DFT results

* CuBa₂Se₃ (#174): MS2 density of states at the Fermi level 1.489 states/eV per atom
* CuLaSTe (#14), +0.75% biaxial strain in the (010) plane: r²SCAN mean atomic volume 24.0 Å³ per atom; vs experimental value: unstrained CuLaSTe (P21/c): volume = 23.46 Å³/atom (153 K, diffraction)
* BaLa2CoO5 (P4/mbm): PBE+U unit cell dimension a 6.869 Å, unit cell dimension c 5.982 Å
* Bi₂Mg₂Yb (#164), -1.2% biaxial strain in the (0001) plane: GGA-PBE (remark: without LO-TO splitting) highest phonon wavenumber at q = 0 (without LO–TO splitting) 221 cm-1
* SnSiGe2 (I-42d), -3% biaxial strain in the (001) plane: GGA-PBE computed lowest direct bandgap 0.749 eV
* Zr₂HfO₆ (#139): GGA-PBEsol computed energy band gap 3.38 eV
* W: GGA-PBE elastic stiffness c44 142.9 GPa, ν (Hill average) 0.289, aggregate compressional wave velocity VP 5.151 km/s, polycrystalline transverse sound velocity 2.807 km/s, elastic-constant Debye temperature TD 368.8 K; vs experimental value: C44 = 151 GPa (bcc, single crystal, 298 K), Poisson's ratio = 0.28 (bcc), longitudinal speed of sound = 5220 m/s, or 5.22 km/s (298 K, annealed), transverse speed of sound = 2.89 km/s (ultrasonic), Debye temperature = 383 K (compiled low-temperature limit)
* TiVSi₄ (#38): PET-OMat-S (machine-learned potential) (remark: without LO-TO splitting) highest phonon wavenumber at q = 0 (without LO–TO splitting) 455 cm-1
* Sc₂YN₃ (#63), -1.5% uniaxial strain along [010]: GGA-PBE min. optical phonon freq. at Γ (imag. as negative) -71.20 cm-1
* LiPSe₂ (#9), +0.8% biaxial strain in the (100) plane: GW (G0W0 from PBE) computed lowest direct bandgap 1.762 eV
* C15 V₂Ta: r²SCAN+SOC enthalpy of formation -0.13 eV/atom
* ReMo₃S₅Se₃ (#156), -1.2% uniaxial strain along [11-20]: GFN1-xTB (tight binding) (remark: doubtful: it relaxed to a cell whose proportions differ from the given one's by over 8%) DOS within ~0.4 eV of EF 0.308 states/eV per atom, elastic strain energy 0.835 meV atom⁻¹, uniaxial stress (tension positive) -1.191 GPa
* Ga₂GeSiO₇ (#8): GGA-PBE (remark: doubtful: it relaxed to a cell whose proportions differ from the given one's by over 8%) me* 0.31 m0
* GaB₇N₈ (#44): rev-vdW-DF2 mean atomic volume 9.8 Å³ per atom
* PdPtRb₄C₄ (#164), -1.5% biaxial strain in the (0001) plane: GGA-PBEsol computed lowest direct bandgap 1.334 eV
* Sn₂ScSrSi₂ (#38), -1.5% biaxial strain in the (001) plane, other dimensions held: GGA-PBEsol DOS within ~0.2 eV of EF 0.437 states/eV per atom, half-trace of the in-plane stress tensor (compression negative) -2.338 GPa
* ordered Cd₀.₇₅Zn₀.₂₅S (#8): GGA-PBE mean bond length between the S site and its 4 nearest neighbours 2.513 Å
* B₆N₅P (#146), -2.4% biaxial strain in the (0001) plane: GGA-PBE directionally averaged hole effective mass (harmonic mean) 0.764 m0
* SnCdO2 (P4mm): vdW-DF2 mean atomic volume 20.0 Å³ per atom
* HgCaC₂O₆ (#148): SevenNet-0 (machine-learned potential) elastic stiffness c44 12.61 GPa, ν (Hill average) 0.413, aggregate compressional wave velocity VP 4.502 km/s, polycrystalline transverse sound velocity 1.734 km/s, elastic-constant Debye temperature TD 250.3 K
* 1T-SnSSe: rVV10 mean atomic volume 25.3 Å³ per atom
* Bi₂CdSe₄, 2D sheet: PBE+SOC computed energy band gap 0.56 eV
* Ta3CN2 (P-6m2): GGA-PBEsol enthalpy of formation -0.85 eV/atom
* HfZrCl6 (P312): PW91 DOS within ~0.2 eV of EF 0.850 states/eV per atom
* Ti₂CoRuSi₈ (#10): PET-OMat-S (machine-learned potential) enthalpy of formation -0.33 eV/atom
* BN, 2D sheet, +2.4% uniaxial strain along a shortest lattice vector: GGA-PBE min. optical phonon freq. at Γ (imag. as negative) 806.6 cm-1
* ordered Ga₀.₇₅Al₀.₂₅N (#166), -0.75% biaxial strain in the (0001) plane: r²SCAN+D3(BJ) me* 0.27 m0
* rutile-type SiO₂, -1.2% uniaxial strain along [110]: non-SCC DFTB (tight binding) mean atomic volume 7.4 Å³ per atom; vs experimental value: unstrained SiO2 (P42/mnm): volume = 7.79 Å³/atom (diffraction)
* K2SnGeCl6 (Pm), +0.75% biaxial strain in the (100) plane: LAK mean atomic volume 30.1 Å³ per atom
* Mg3ZnO4 (P3m1): GW (G0W0 from PBEsol) computed energy band gap 4.15 eV
* TaHfW2N4 (Pmm2), Pmm2 order with 44% unlike pairs: WC DOS within ~0.4 eV of EF 0.284 states/eV per atom
* TaRu3 (Pm-3m): WC DOS within ~0.2 eV of EF 1.152 states/eV per atom, average Fermi velocity 4.684 10⁵ m/s